r2SCAN+rVV10 gives Eu2OSe [R-3m] a mean Fermi velocity of 1.376 10⁵ m/s and a largest spin moment on one atom of 6.537 μB.
Experiment gives ScN (Fm-3m) a volume of 10.94 Å³/atom (diffraction). rev-vdW-DF2 gives h-scandium nitride [P6_3/mmc] a volume of 13.4 Å³ per atom.
Experiment gives Mo2Se3Te (alloy, P63/mmc) an optical gap of 1.42 eV (1 layer, photoluminescence peak). HSE06@PBE predicts that Mo2Se3Te [P3m1] has a calculated smallest direct gap of 1.605 eV.
vdW-DF-C09 predicts that Pb2TiNbO6 [P4/mmm] has a volume of 12.8 Å³ per atom.